DFT (PBE) run on YCI, Lu on the Y site in a sheet, 1 in 8 finished: work function = 4.42 eV
LAK run on SnGe5 (P3m1), Mn substituting for Sn, 1 in 4 (remark: doubtful: it includes the strain energy of another functional's geometry) finished: substitution energy = 0.95 eV
PET-OMat-S (machine-learned potential) run on orthorhombic Sn2Pb2SSe2Te (Pmmm) finished: volume = 29.6 Å³ per atom
revPBE run on tetragonal InBi (001) (P4/nmm), 14.7 Å film (remark: doubtful) finished: density of states within about 0.2 eV of the Fermi level = 0.330 states/eV per atom
PET-MAD-S 1.6 (machine-learned potential) run on orthorhombic Al2Cu (Immm) finished: formation energy = -0.08 eV per atom; vs lab value: Al2Cu (I4/mcm): formation enthalpy = -9.75 kcal/mol, or -0.141 eV/atom (298 K)
DFT (PBEsol) run on orthorhombic TiSiO4 (Cmmm) finished: volume = 9.1 Å³ per atom
PBE+D3(BJ) run on tetradymite-type Sb2SeTe2 finished: volume = 29.7 Å³ per atom; vs lab value: volume = 30.32 Å³/atom (302 K, diffraction)
DFT (PBE) run on tetragonal ZrTiO4 (100) (I-4m2), 7.8 Å film finished: ionization energy = 6.83 eV
DFT (PBEsol) run on rhombohedral VTaC2 (R-3m) finished: density of states within about 0.2 eV of the Fermi level = 0.406 states/eV per atom, mean Fermi velocity = 4.937 10⁵ m/s
DFT (PBEsol) run on Heusler Ni2MnSn (Fm-3m), (110) surface, 6.3 Å film finished: mean distance to the nearest neighbour = 2.514 Å, distance between the film's outermost nuclei = 4.611 Å, shortest distance between two atoms = 2.453 Å
DFT (r2SCAN) run on rhombohedral ScCdInO4 (R3m) finished: computed widest gap near the Fermi level = 1.732 eV, computed gap between filled and empty levels = 1.732 eV
HSEsol run on GeSi5 (P3m1), (11-20) surface, 7.8 Å film, hydrogen-capped finished: computed band gap = 1.80 eV
revPBE run on rhombohedral AlTaCSi (11-20) (R3m), 6.1 Å film finished: density of states within about 0.2 eV of the Fermi level = 0.415 states/eV per atom
DFT-LDA run on rhombohedral InAlSb2 (R3m) finished: lattice constant a = 4.450 Å, lattice constant c = 21.79 Å, density = 5.136 g/cm³, mean distance to the nearest neighbour = 2.688 Å, shortest distance between two atoms = 2.648 Å
PW91 run on trigonal MnPdTe2 (P-3m1) (remark: doubtful: it includes the strain energy of another functional's geometry) finished: formation energy = -0.18 eV per atom
vdW-DF-cx run on orthorhombic WHf3Se8 (Pmm2) finished: density of states within about 0.4 eV of the Fermi level = 0.432 states/eV per atom
DFT (PBE) run on WTiSi2 (Imm2), (100) surface, 9.3 Å film finished: work function = 3.91 eV
DFT (PBE) run on WC-type NbN (11-20), 10.3 Å film (remark: doubtful: it includes the strain energy of another functional's geometry) finished: surface energy = 2.89 J/m²
DFT (PBE) run on cubic Laves phase NaAu2, Pt on the Au site, 25% Pt finished: density of states within about 0.4 eV of the Fermi level = 0.289 states/eV per atom
DFT-LDA run on GeSe2, Al on the Ge site in a sheet, 25% Al finished: work function = 5.04 eV
DFT (PBEsol) run on tetragonal WMo3 (110) (P4/mmm), 6.7 Å film finished: computed band gap = 0.00 eV
DFT-LDA run on zinc blende SnC, Bi on the Sn site, 1 in 16 (remark: doubtful: the moment doesn't fit the electron count, so bands are partly filled on this k-mesh) finished: net spin moment of the cell = 0.681 μB, largest spin moment on one atom = 0.060 μB
DFT (r2SCAN) run on monoclinic HfSnO4 (100) (C2/m), 10.5 Å film finished: electron affinity = 3.75 eV
PBE0@PBE run on rock salt RbCl (001) (Fm-3m), 16.3 Å film finished: electron affinity = 0.64 eV; vs lab value: RbCl (Fm-3m): electron affinity = 0.5 eV (film, photoelectric yield with synchrotron radiation)